DFT (PBEsol) gives the thorium tin lead sulfide Th2SnPbS6 (P-1, No. 2) (superlattice with a 2 + 2 repeat) an average electron effective mass of 1.17 m_0.
TASK predicts that ScSF (P4/nmm) has a hole effective mass (harmonic mean over directions) of 0.539 m_0.
PET-OMat-S (machine-learned potential) gives the Mo-Ni-Cu-Pd compound MoNi3Cu2Pd2 (Pmm2, No. 25) (superlattice with a 1 + 1 repeat) a volume per atom of 13 Å^3/atom.
DFT-LDA predicts that YbPd2Pt (P4/mmm) has a 589 nm reflectivity of 47.44 %, a real refractive index (589 nm) of 3.706, an Im(ñ) at 589 nm of 2.461, a real refractive index (193 nm) of 1.322 and an Im(ñ) at 193 nm of 2.080.
r2SCAN meta-GGA predicts that La2NiPtCu4 (Pc) (2 + 2 superlattice) has an average bond length from Ni to its 10 closest atoms of 2.732 angstrom and an average bond length from Pt to its 10 closest atoms of 2.786 angstrom.
r2SCAN meta-GGA gives Ti3Mn3O (P-31m) (2 + 2 superlattice) an electronic density of states near the Fermi level (within about 0.4 eV) of 0.632 states/eV per atom, a spin polarisation in the vicinity of the Fermi level of -13.13 % and a largest local spin magnetic moment μ_spin of 3.364 μ_B.
SCAN gives the zirconium telluride ZrTe (P-6m2, No. 187) a volume per atom of 24 Å^3/atom. In experiments on it, the volume is 23.63 Å³/atom (diffraction).
r2SCAN meta-GGA predicts that the Mo-Rh-Co-Ni compound Mo4Rh2CoNi (P2_1/m, No. 11) (superlattice with a 2 + 2 repeat) (remark: doubtful: the average over energy may be far from the value at the Fermi level itself, and can even change the other way) has an electronic density of states near the Fermi level (within about 0.4 eV) of 0.775 states/eV per atom.
vdW-DF3-opt2 predicts that CsAuHgTeSe (Aem2) (1 + 1 superlattice) (remark: doubtful: it includes the strain energy of another functional's geometry) has an enthalpy of formation of -0.5 eV per atom.
DFT (PBEsol) predicts that the titanium niobium carbide TiNbC (P-3m1, No. 164) (superlattice with a 2 + 2 repeat) has a volume per atom of 13 Å^3/atom.
r2SCAN meta-GGA gives the Ti-Fe-Ga compound TiFe2Ga (P4/mmm, No. 123) (remark: doubtful: it relaxed to a cell whose proportions differ from the given one's by over 8%) a volume per atom of 13 Å^3/atom. In the lab, TiFe2Ga (Fm-3m) shows a volume of 12.54 Å³/atom (diffraction).
vdW-DF3-opt1 predicts that the V-Ir compound VIr2 (C2/m, No. 12) has an electronic density of states near the Fermi level (within about 0.4 eV) of 0.935 states/eV per atom.